LDA gives CrMoN2 [No. 123] a magnetization M of 0.5 μB per atom.

SevenNet-l3i5 (machine-learned potential) predicts that Mg3Zn4O7 [R3m] (R3m order with 29% unlike pairs) has a cell volume per atom of 12 Å^3/atom.

PET-OMat-S (machine-learned potential) gives CoFe6Mn [No. 123] ((001) biaxial strain, ε = -1.5%) a cell volume per atom of 11 Å^3/atom.

GFN1-xTB (tight binding) gives a nanosheet of PtSe2 (biaxial strain ε∥ = +1.5%) a calculated smallest valence-to-conduction band gap at the same k-point of 1.121 eV.

LDA predicts that NaO6SrTa2 [No. 65] ((001) biaxial strain, ε = +1%) has a cell volume per atom of 12 Å^3/atom.

GGA-PBEsol gives Al8BaCa [No. 65] a density of states within about 0.2 eV of the Fermi energy of 0.269 states/eV per atom.

GGA-PBE predicts that AgAl3Ni [No. 156] ((0001) biaxial strain, ε = +2.4%) has a (0001) out-of-plane strain of -0.957 %.

PBEsol0 gives Ge2SSe3Sn2 [No. 6] (-1.2% strain applied along the [100] axis) a calculated band gap of 1.6 eV.

GGA-PBE gives Bi [No. 225] a density of states within about 0.4 eV of the Fermi energy of 0.754 states/eV per atom and a total-energy difference E − E_Pm-3m of 136.5 meV per atom.

GGA-PBEsol predicts that Fe7Ni3Rh4 [No. 6] has a density of 9.853 g/cc, a mean distance to the closest neighbouring atom of 2.499 Å, a lattice parameter a of 5.741 Å, a unit-cell edge length b of 3.574 Å, a unit-cell parameter c of 8.120 Å and a ∠(a, c) of the conventional cell of 98.15 °.

GGA-PBE predicts that Cd3Hg3Sb4 [No. 111] (at p = 6 GPa) (remark: doubtful) has a density of states within about 0.2 eV of the Fermi energy of 0.291 states/eV per atom.

PET-OMat-S (machine-learned potential) gives Bi4CrEu2Mn [No. 44] (remark: without LO-TO splitting) a highest Γ-point phonon frequency of 163 cm^-1.

PBE+D3(BJ) predicts that CuPt-ordered GaInSb2 has an elastic stiffness constant C44 of 21.13 GPa, a Voigt-Reuss-Hill Poisson ratio ν_VRH of 0.276, an empirically estimated Vickers hardness of 3.524 GPa, a polycrystalline longitudinal elastic wave velocity vl of 3.703 km s⁻¹, a transverse elastic wave velocity in the polycrystal of 2.061 km s⁻¹ and a Debye temperature from elastic wave velocities of 214.5 K.

HSE06@PBE gives BaO6SrZr2 [No. 38] a calculated smallest valence-to-conduction band gap at the same k-point of 5.419 eV.

rigid-ion Morse (force field) gives GeO4Si [No. 44] (at p = 7.5 GPa) a cell volume per atom of 17 Å^3/atom.

GGA-PBEsol gives cubic perovskite O3SnSr a cell volume per atom of 14 Å^3/atom. As measured, O3SnSr (Pnma) has a volume of 13.13 Å³/atom (diffraction).